InGaS2 in P-6m2 by PBE+D4 → harmonic average of the effective mass of holes over crystal directions 0.311 m_e, G_H 21.46 GPa, polycrystalline Young's modulus (Hill) 53.91 GPa, elastic stiffness coefficient c11 93.03 GPa, elastic stiffness coefficient c12 28.51 GPa
D022 niobium trialuminide, +3.6% strain applied along the [001] axis by DFT (r2SCAN) → electronic density of states near the Fermi level (within about 0.2 eV) 0.126 states/eV per atom, elastic strain energy 16.79 meV atom⁻¹, longitudinal stress in uniaxial tension (+) or compression (−) 9.386 GPa
β-beryllium oxide, biaxially strained by +1% in the (001) plane by DFT (r2SCAN) → lowest optical-branch frequency at the BZ center (negative for an imaginary mode) 193.5 1/cm, ⟨ε_∞⟩ 2.879 [lab value: unstrained BeO (wurtzite, P63mc): electronic permittivity = 3]
Sb2Te3 (antimony telluride) in C2/c by PET-OMAD-S (machine-learned potential) → atomic volume 30.9 Å3/atom [lab value: Sb2Te3 (R-3m): volume = 31.97 Å³/atom (302 K, diffraction)]
SiTi in Fm-3m, biaxially strained by -0.5% in the (001) plane by DFT-PBEsol → atomic volume 15.9 Å3/atom
AlInCdO4 in R3m, biaxially strained by -1.6% in the (11-20) plane by MACE-MPA-0+D3(BJ) (machine-learned potential) → atomic volume 12.3 Å3/atom
CrB-type strontium monosilicide in Cmcm, biaxially strained by +1.2% in the (100) plane by PET-OMAD-S (machine-learned potential) → elastic strain energy 2.169 meV atom⁻¹, average in-plane stress (tensile positive) 1.013 GPa
ordered Hf0.75Zr0.25S2 in Cmmm by SevenNet-l3i5 (machine-learned potential) → ΔE_f -1.31 eV per atom
CsSi (cesium monosilicide) in Cmcm by SevenNet-0 (machine-learned potential) → ΔE_f 0.02 eV per atom
Pt3Co2Si10 in I4/mmm by DFT-PBEsol → atomic volume 14.4 Å3/atom
Ni2PtTiSi4 in Pm by DFT (r2SCAN) → mean Ti-site bond distance (CN = 16) 3.036 Å
ordered Sn0.125Si0.375Ge0.5 in Cm, biaxially strained by +1.6% in the (001) plane by PET-MAD-S 1.6 (machine-learned potential) → elastic strain energy 5.655 meV atom⁻¹, average in-plane stress (tensile positive) 2.361 GPa
ordered In0.5Al0.5P in P3m1 by DFT (r2SCAN) → elastic stiffness coefficient c33 165.1 GPa, elastic stiffness coefficient c44 33.77 GPa, Voigt-Reuss-Hill Poisson ratio ν_VRH 0.276, theoretical Vickers hardness (H_v, empirical model) 6.228 GPa, longitudinal acoustic velocity (polycrystalline average) 6.020 km/s, isotropic aggregate V_S 3.347 km/s
LuYO3 in R-3c by DFT-PBE → atomic volume 14.0 Å3/atom
PbCdO2, sheet, ε_biax = +1% in plane by HSE03 (remark: doubtful) → E_vac − E_VBM 4.53 eV
CuP2 (copper diphosphide) in P2_1/c by DFT-PBE (remark: doubtful) → harmonic average of the effective mass of holes over crystal directions 0.412 m_e
PbCdTe2 in P3m1 by DFT-PBE → atomic volume 41.7 Å3/atom
AlScYN3 in Imm2 by DFT (r2SCAN) (remark: doubtful: it includes the strain energy of another functional's geometry) → ΔE_f -1.64 eV per atom
VGaS4 in Cmcm, (001) plane strained biaxially by +1.6%, remaining dimensions unchanged by DFT-PBEsol → mean NN distance 2.186 Å, minimum distance from V to its nearest neighbors 2.071 Å, distance from vanadium to the furthest atom in its first coordination sphere 2.242 Å
BAlAs2 in P-4m2 by DFT-PBE → lowest optical-branch frequency at the BZ center (negative for an imaginary mode) 122.7 1/cm
ordered Sc0.5Ga0.5N in P3m1, cell parameters taken from InGaN2 by hybrid DFT (HSE06) → theoretical direct gap E_g,dir 2.983 eV
K2HfF6 (potassium hexafluorohafnate) in C2/c, biaxially strained by +2% in the (001) plane by DFT-PBE → theoretical direct gap E_g,dir 6.987 eV
HfTiS4 in P-3m1 by r2SCAN+rVV10 → elastic stiffness coefficient c33 38.06 GPa, elastic stiffness coefficient c44 11.81 GPa, Voigt-Reuss-Hill Poisson ratio ν_VRH 0.212
Pt2VZrSi2 in Pmn2_1, FM ordering by DFT (LDA) (remark: doubtful: it includes the strain energy of another functional's geometry) → ΔE_f -0.89 eV per atom
ZrSSe in P63mc by LDA+SOC → atomic volume 22.1 Å3/atom
cubic cesium silver antimony bromide, (001) plane strained biaxially by -3%, remaining dimensions unchanged by HSE06@PBE → theoretical direct gap E_g,dir 2.646 eV
ordered Hf0.5Ti0.5SiC2 in P3m1, biaxially strained by -3% in the (0001) plane by vdW-DF-cx → atomic volume 11.8 Å3/atom
Hf2ZrTi2S10, sheet, +1% uniaxial strain in its plane, at right angles to a shortest lattice vector, other dimensions held by DFT-PBEsol → electron affinity χ 5.55 eV
SnHfS2Se2, sheet, +1.5% uniaxial strain along the shortest lattice vector by DFT-PBE → a-axis lattice constant 3.776 Å, lattice parameter b 6.577 Å, mean NN distance 2.597 Å, geometric thickness (center to center of the outermost atoms) 3.077 Å, minimum distance from Sn to its nearest neighbors 2.636 Å, distance from tin to the furthest atom in its first coordination sphere 2.784 Å
Mg2SiMoO7 in Cm by DFT-PBEsol → harmonic average of the effective mass of holes over crystal directions 3.200 m_e
Mg2AsTe2 in P63/mmc, at 6 GPa by DFT-PBEsol → relative volume change -10.09 %
Re3B in Cmcm, biaxially strained by -0.75% in the (001) plane by DFT (r2SCAN) → electronic density of states near the Fermi level (within about 0.2 eV) 0.546 states/eV per atom, elastic strain energy 2.567 meV atom⁻¹, average in-plane stress (tensile positive) -4.415 GPa